Simulation summary

BiScO3 in Pcca / DFT (PBEsol) / volume per atom: 14.8 Å3/atom; vs observed: BiScO3 (C2): volume 13.73 Å³/atom (diffraction)
intermetallic NiAgCu6 in Pmm2 / HSE06 hybrid DFT / D(E) averaged from about 0.4 eV below to about 0.4 eV above E_F: 0.294 states/eV per atom